| compound | space group | case | method | remark | volume [Å³/atom] | expt. |
|---|---|---|---|---|---|---|
| SrPbF$_4$ | R$\bar{3}$m, #166 | under biaxial strain of -1% in the (0001) plane | MACE-MPA-0 (machine-learned potential) | - | 17 | - |
| Sr$_2$TiNbO$_6$ | P4/mmm, #123 | under biaxial strain of -2% in the (001) plane | DFT-PBE | - | 12 | - |
| PbTiO$_2$Te | P4mm, #99 | - | RPBE | - | 21 | - |
| NiPt | P-6m2 | - | MACE-MPA-0 (machine-learned potential) | - | 14 | - |
| ZnGe$_4$S$_5$ | I4/mmm, #139 | at 6 gigapascals | DFT-PBEsol | - | 17 | - |
| In$_5$N$_2$Sb$_3$ | I$\bar{4}$m2, #119 | under biaxial strain of +0.8% in the (001) plane | DFT-PBE | - | 27 | - |
| W3MoGeSi7 | Amm2 | - | PET-OMat-S (machine-learned potential) | - | 14 | - |
| CsSnI$_2$Br perovskite | P4/mmm, #123 | -1% strain applied along the [100] axis | PET-OMat-S (machine-learned potential) | - | 47 | - |
| Au3Ge | Fm-3m | - | DFT (r2SCAN) | - | 18 | - |
| W$_4$As$_3$Te$_2$Br$_3$ | Pm, #6 | - | PBE+D3(BJ) | - | 22 | - |
| Pb$_3$F$_5$Br | Cmc2$_1$, #36 | at 4.5 gigapascals | SevenNet-l3i5 (machine-learned potential) | - | 18 | - |
| Ru3IrCo3 | P3m1 | -2% uniaxial strain along [0001] | PET-OMat-S (machine-learned potential) | - | 13 | - |
| Mg$_2$CdZn$_2$Te$_5$ | Imm2, #44 | under biaxial strain of +1.5% in the (010) plane | PET-MAD-S 1.6+D3(BJ) (machine-learned potential) | - | 32 | - |
| wurtzite indium phosphide | P6$_3$mc, #186 | under biaxial strain of -3% in the (11$\bar{2}$0) plane | Vashishta (force field) | - | 25 | unstrained InP (F-43m): volume = 25.41 Å³/atom (diffraction) |
| Ba$_2$FeVO$_6$ | Pmm2, #25 | under biaxial strain of -1.5% in the (100) plane | PET-OMat-S (machine-learned potential) | - | 13 | - |
| WMo | Cmmm, #65 | under biaxial strain of -3% in the (001) plane | PET-OMat-S (machine-learned potential) | - | 15 | - |
| Zr2Br3Cl5 | P1 | -2% biaxial strain in the (001) plane | PET-MAD-S 1.6+D3(BJ) (machine-learned potential) | - | 29 | - |
| O'3-sodium nickel oxide | - | - | DFT-PBE | not the ground state | 10 | volume = 9.98 Å³/atom (diffraction) |
| high quartz (silica) | - | - | DFT (r2SCAN) | - | 14 | volume = 13.23 Å³/atom (diffraction) |
| Sc$_3$B$_5$N$_8$ | P3m1, #156 | - | PBE+D3(BJ) | - | 10 | - |
| SnGeO$_2$ | P4/nmm, #129 | under biaxial strain of -1.5% in the (001) plane | DFT (LDA) | - | 15 | - |
| Hf2ZrNbO8 | C222 | - | DFT (r2SCAN) | - | 14 | - |
| MgHgAl$_4$O$_8$ | F$\bar{4}$3m, #216 | - | DFT-PBEsol | - | 10 | - |
| CdZnSeTe | P3m1, #156 | - | DFT-PBEsol | - | 28 | - |